DFT results

| Formula | Symmetry | Case | Theory | Remark | Result | experiment |
|---|---|---|---|---|---|---|
| Ba<sub>2</sub>ScBiPb<sub>2</sub>O<sub>9</sub> | Cmmm, orthorhombic | - | GGA-PBEsol | - | m<sub>e</sub>* 0.47 m₀ | - |
| barium indium oxide BaInO<sub>3</sub> | Pm-3m, cubic | - | r²SCAN-L | - | average volume per atom 15.2 Å3/atom | - |
| ordered Sr<sub>2</sub>Ir<sub>2</sub>GaSi<sub>0.5</sub>Ge<sub>0.5</sub> | I4mm, tetragonal | - | optB88-vdW | doubtful: it includes the strain energy of another functional's geometry | ΔH<sub>f</sub> -0.66 eV per atom | - |
| ordered PbHf<sub>0.5</sub>Zr<sub>0.5</sub>F<sub>6</sub> | C222, orthorhombic | - | r²SCAN | - | ΔH<sub>f</sub> -3.58 eV per atom | - |
| magnesium cadmium germanide MgCdGe | F-43m, cubic | [111] axis strained uniaxially by +0.75% | r²SCAN+D3(BJ)-ATM+SOC | - | average volume per atom 21.7 Å3/atom | - |
| Hf3SSeTe4 | P3m1, #156 | +1.6% (0001) biaxial strain | r²SCAN | - | density of electronic states g(E) within roughly 0.2 eV on either side of the Fermi level 0.125 states/eV per atom | - |
| β-molybdenum digermanide | - | [100] axis strained uniaxially by +1.5% | r²SCAN | - | average volume per atom 15.2 Å3/atom | unstrained MoGe2 (Pnma): volume 15.65 Å³/atom (diffraction) |
| intermetallic MgScIr<sub>4</sub> | F-43m, cubic | - | SCAN+rVV10 | - | ΔH<sub>f</sub> -0.65 eV per atom | - |
| Mg<sub>6</sub>GeO<sub>8</sub> | Fm-3m, cubic | - | MACE-MPA-0 (machine-learned potential) | - | softest optical mode frequency at q = 0 (negative if unstable) 183.7 cm^-1 | - |
| K<sub>5</sub>AgO<sub>2</sub>Se | P4/mmm, tetragonal | [001] axis strained by +2%, remaining dimensions unchanged | HSE | - | m<sub>e</sub>* 0.55 m₀ | - |
| HgScAlSe<sub>2</sub>Te<sub>2</sub> | C2, monoclinic | - | HSE | doubtful: it includes the strain energy of another functional's geometry | ΔH<sub>f</sub> -0.85 eV per atom | - |
| intermetallic LaYAl<sub>2</sub> | Amm2, orthorhombic | - | vdW-DF-cx | doubtful: it includes the strain energy of another functional's geometry | ΔH<sub>f</sub> -0.38 eV per atom | - |
| intermetallic ScIrCo<sub>2</sub> | P4/mmm, tetragonal | - | RPA@r²SCAN | doubtful: a missing or small moment may come from starting with too little spin, or none | ΔH<sub>f</sub> -0.21 eV per atom | - |
| yttrium lutetium carbide Y<sub>3</sub>LuC<sub>3</sub> | Cc, monoclinic | - | HSE | doubtful: it includes the strain energy of another functional's geometry | ΔH<sub>f</sub> -0.38 eV per atom | - |
| intermetallic TiFePt<sub>2</sub> | I4/mmm, tetragonal | - | EAM (force field) | - | bulk modulus K 221 GPa | - |
| cesium calcium manganese telluride Cs<sub>2</sub>CaMn<sub>2</sub>Te<sub>4</sub> | C2/m, monoclinic | under biaxial strain of +0.8% in the (010) plane | GGA-PBEsol | - | average volume per atom 35.0 Å3/atom | - |
| ordered AgCl<sub>0.5</sub>I<sub>0.5</sub> | P3m1, trigonal | - | DFT-LDA | - | calculated direct band gap 0.586 eV | - |
| intermetallic MoAu<sub>5</sub> | P2/m, monoclinic | under biaxial strain of +1.6% in the (001) plane | HSE | - | density of electronic states g(E) within roughly 0.4 eV on either side of the Fermi level 0.323 states/eV per atom; largest atomic spin magnetic moment 2.711 μ_B | - |
| fcc copper | - | [001] axis strained uniaxially by +1.5% | r²SCAN | - | average volume per atom 11.5 Å3/atom | unstrained Cu (Fm-3m): volume 11.60 Å³/atom (diffraction) |
| Ruddlesden–Popper Sr<sub>4</sub>Cr<sub>3</sub>O<sub>10</sub> | - | - | r²SCAN | not the ground state; doubtful: the cell may not be fully relaxed | a 3.813 Å; cell length c 27.89 Å; D<sub>calc</sub> 5.460 g cm⁻³; mean nearest-neighbor separation 2.063 Å; d<sub>min</sub>(O–first shell) 1.860 Å; longest O–X distance (X = first-shell neighbor) 2.021 Å | - |
| AgBi2Sb | Pmmm | - | MACE-MPA-0 (machine-learned potential) | - | ΔH<sub>f</sub> 0.14 eV per atom | - |
| Te3As4 | R-3m | +1.2% biaxial strain in the (0001) plane | DFT-LDA | doubtful: the average over energy may be far from the value at the Fermi level itself, and can even change the other way | density of electronic states g(E) within roughly 0.2 eV on either side of the Fermi level 0.077 states/eV per atom | - |
| intermetallic RuCo<sub>6</sub> | C2/m, monoclinic | +1% biaxial (100) strain at constant perpendicular cell length | GGA-PBEsol | - | density of electronic states g(E) within roughly 0.2 eV on either side of the Fermi level 1.466 states/eV per atom; DOS spin polarization near E<sub>F</sub> -29.83 %; largest atomic spin magnetic moment 1.737 μ_B; average in-plane stress (tensile positive) 4.496 GPa | - |
| Al<sub>3</sub>B<sub>4</sub>N<sub>6</sub>As | R3m, rhombohedral | under biaxial strain of +0.8% in the (0001) plane | GGA-PBEsol | - | density of electronic states g(E) within roughly 0.4 eV on either side of the Fermi level 0.060 states/eV per atom; strain energy 1.710 meV atom⁻¹; average in-plane stress (tensile positive) 3.782 GPa | - |